Computed values

zinc-blende HgSe (F-43m) by GGA-PBE => volume 31 A^3/atom; vs lab value: volume 28.07 Å³/atom (diffraction)
YBiTeSe (R3m) by r²SCAN+rVV10 => density of states within about 0.2 eV of the Fermi energy 0.485 states/eV per atom, average vF 4.780 10⁵ m/s
CNiO3 (R-3c) by GGA-PBEsol (remark: doubtful) => electron effective mass m* 5.31 m_0
NbO8Zr3 (Amm2) by SevenNet-l3i5 (machine-learned potential) => bulk modulus B 165 GPa
GeSi (Pm) by PET-OMAD-S (machine-learned potential) => volume 21 A^3/atom
Hf2ZrTi2N5 (Imm2), +1.6% biaxial strain in the (100) plane by DFT-LDA => volume 11 A^3/atom
Cd2PbSSe2 (P-3m1), +2.4% equibiaxial strain in (0001) by GGA-PBE => strain-induced change in total energy 7.629 meV/atom, direction-averaged in-plane stress σip (positive for tension) 2.027 GPa
RuCoNi2Al5 (Pmm2) by GGA-PBE => density of states within about 0.2 eV of the Fermi energy 0.679 states/eV per atom, spin polarization near the Fermi level -16.86 %, maximum atom-resolved spin moment 1.231 μB
CdF3Rb (Pm-3m), constrained to the CsCdF3 lattice by GGA-PBE => wavenumber of the lowest-lying optical phonon at the Brillouin zone centre (negative if imaginary) 44.81 cm^-1, orientationally averaged electronic relative permittivity εr,∞ 2.388, long-wavelength index of refraction (isotropic average) 1.545, optical birefringence (extraordinary minus ordinary) 0.000
Nb2O5 (Pmmn), +2.25% (010) biaxial strain, out-of-plane dimension fixed by GGA-PBE => electron effective mass m* 0.76 m_0; vs lab value: Nb2O5 (α): electron mass 4 m_e (oxygen-deficient, n-type, Seebeck effect)
Br2Te (P42/mnm), at p = 2 GPa by DFT-LDA => electron effective mass m* 0.32 m_0
Ca3GdRh20Sb6 (R3m) by PBE+U => computed Eg sampled on the k-grid (possibly larger than the full-zone gap, set to 0 when less than 0.1 eV) 0.00 eV
GeMo2Si7W2 (P4mm) by PET-OMat-S (machine-learned potential) => C44 160.9 GPa, ν (Hill average) 0.195, polycrystalline P-wave velocity 7.011 km s⁻¹, transverse elastic wave velocity in the polycrystal 4.316 km s⁻¹, Debye characteristic temperature from elastic data 590.6 K
Co3Rh (Cmmm) by MACE-MPA-0 (machine-learned potential) => bulk modulus B 206 GPa
cubic BaFeO3, +1% equibiaxial strain in (001) by GGA-PBE => density of states within about 0.2 eV of the Fermi energy 0.229 states/eV per atom, spin polarization near the Fermi level -21.67 %, maximum atom-resolved spin moment 2.861 μB, strain-induced change in total energy 1.797 meV/atom, direction-averaged in-plane stress σip (positive for tension) 2.255 GPa
cubic GeTe (Fm-3m) by PET-OMAD-S (machine-learned potential) => formation enthalpy -0.1 eV/atom; vs lab value: GeTe (R3m): formation enthalpy -7.8 kcal/mol, or -0.169 eV/atom (298 K)